Calculated properties

| compound | space group | functional | remark | result | measured |
|---|---|---|---|---|---|
| orthorhombic ordered NbI₂.₅Br₀.₅ | Pmmn, No. 59 | r2SCAN+rVV10 | - | largest local moment 0.58 μ_B; saturation magnetization 0.00 T; E(lowest non-FM order) − E(FM) -12 meV per magnetic atom | - |
| hexagonal Sr₂Tl | P6̄2m, No. 189 | r²SCAN | - | largest local moment 0.28 μ_B; saturation magnetization 0.07 T; Fermi-level spin polarization magnitude 33 %; E(lowest non-FM order) − E(FM) 16 meV per magnetic atom | - |
| orthorhombic TiCo₆Be₂Ga₃ | Immm, No. 71 | r²SCAN | - | largest local moment 0.76 μ_B; saturation magnetization 0.00 T; Fermi-level spin polarization magnitude 0.00 %; E(lowest non-FM order) − E(FM) -8 meV per magnetic atom | - |
| Nd3Ni2Ta3O14 | C2 | r2SCAN+U | 4f moments left out | largest local moment 1.72 μ_B; saturation magnetization 0.00 T; E(lowest non-FM order) − E(FM) -2 meV per magnetic atom | - |
| HfTi2Nb4Mo | R3m | r²SCAN | the magnetic order is undecided | largest local moment 0.53 μ_B; saturation magnetization 0.00 T; Fermi-level spin polarization magnitude 0.00 %; E(lowest non-FM order) − E(FM) -3 meV per magnetic atom | - |
| ZnNiPdO4 | P2/m | r2SCAN+U | - | largest local moment 1.70 μ_B; saturation magnetization 0.00 T; E(lowest non-FM order) − E(FM) -8.6 meV per magnetic atom | - |
| tetragonal Mn₂Fe₃Rh₃ | P4̄m2, No. 115 | r²SCAN | - | largest local moment 3.74 μ_B; saturation magnetization 2.08 T; Fermi-level spin polarization magnitude 35 %; E(lowest non-FM order) − E(FM) 44 meV per magnetic atom | - |
| tetragonal Mn₅Sc₂S₈ | I4/mmm, No. 139 | r²SCAN | the magnetic order is undecided | largest local moment 4.28 μ_B; saturation magnetization 0.21 T; E(lowest non-FM order) − E(FM) -83 meV per magnetic atom | - |
| MnPt3O8 | P2/m | HSE06 | - | largest local moment 2.63 μ_B; saturation magnetization 0.12 T; E(lowest non-FM order) − E(FM) -9 meV per magnetic atom | - |
| monoclinic Co₂Mn₅O₈ | P2₁, No. 4 | r2SCAN+U | - | largest local moment 3.97 μ_B; saturation magnetization 0.41 T; E(lowest non-FM order) − E(FM) -89 meV per magnetic atom | - |
| tetragonal Ru₂VO₆ | P4₂/mnm, No. 136 | r²SCAN | - | largest local moment 0.78 μ_B; saturation magnetization 0.02 T; Fermi-level spin polarization magnitude 6 % | - |
| orthorhombic CePd₆O₈ | Cmmm, No. 65 | r²SCAN | the magnetic order is undecided | largest local moment 0.26 μ_B; saturation magnetization 0.01 T; E(lowest non-FM order) − E(FM) 0.0 meV per magnetic atom | - |
| hexagonal CrMnSi₄ | P6₂22, No. 180 | r²SCAN | - | largest local moment 1.48 μ_B; saturation magnetization 0.00 T; Fermi-level spin polarization magnitude 0.00 %; E(lowest non-FM order) − E(FM) -23 meV per magnetic atom | - |
| Fe3Pd | Pm-3n | r²SCAN | - | largest local moment 3.04 μ_B; saturation magnetization 2.04 T; Fermi-level spin polarization magnitude 59 %; E(lowest non-FM order) − E(FM) 251 meV per magnetic atom | - |
| TiVO4 | I41md | r2SCAN+U | the magnetic order is undecided | largest local moment 0.82 μ_B; saturation magnetization 0.19 T; E(lowest non-FM order) − E(FM) 1 meV per magnetic atom | - |
| rhombohedral V₄Mn₃Al | R3m, No. 160 | r²SCAN | - | largest local moment 2.73 μ_B; saturation magnetization 0.39 T; Fermi-level spin polarization magnitude 1 % | - |
| monoclinic Co₃Mn₅O₁₆ | Cm, No. 8 | r2SCAN+U | - | largest local moment 2.66 μ_B; saturation magnetization 0.10 T; E(lowest non-FM order) − E(FM) -6 meV per magnetic atom | - |
| 1T-CrTe2 | P-3m1 | r²SCAN | the magnetic order is undecided | largest local moment 2.98 μ_B; saturation magnetization 0.37 T; Fermi-level spin polarization magnitude 27 %; E(lowest non-FM order) − E(FM) 2 meV per magnetic atom | saturation moment per atom 0.7 μB (magnetisation) |
| orthorhombic Ru₂B | Pnnm, No. 58 | HSE06 | - | largest local moment 0.41 μ_B; saturation magnetization 0.33 T | - |
| rhombohedral K₂HfReO₆ | R3̄m, No. 166 | r2SCAN+rVV10 | the magnetic order is undecided | largest local moment 0.84 μ_B; saturation magnetization 0.08 T; Fermi-level spin polarization magnitude 100 %; E(lowest non-FM order) − E(FM) 3 meV per magnetic atom | - |
| LaScGe | P4/nmm | r²SCAN | - | largest local moment 0.51 μ_B; saturation magnetization 0.26 T; Fermi-level spin polarization magnitude 13 %; E(lowest non-FM order) − E(FM) 27 meV per magnetic atom | - |
| rhombohedral VMnCo₄Ge₂ | R3̄m, No. 166 | r²SCAN | - | largest local moment 3.38 μ_B; saturation magnetization 1.00 T; Fermi-level spin polarization magnitude 100 %; E(lowest non-FM order) − E(FM) 42 meV per magnetic atom | - |
| orthorhombic Cs₅NiO₄ | Pbca, No. 61 | r2SCAN+U | the magnetic order is undecided | largest local moment 1.85 μ_B; saturation magnetization 0.00 T; E(lowest non-FM order) − E(FM) -1 meV per magnetic atom | - |
| rhombohedral Y₄AuN₃ | R3̄m, No. 166 | PBEsol | the magnetic order is undecided | largest local moment 0.08 μ_B; saturation magnetization 0.07 T; Fermi-level spin polarization magnitude 21 % | - |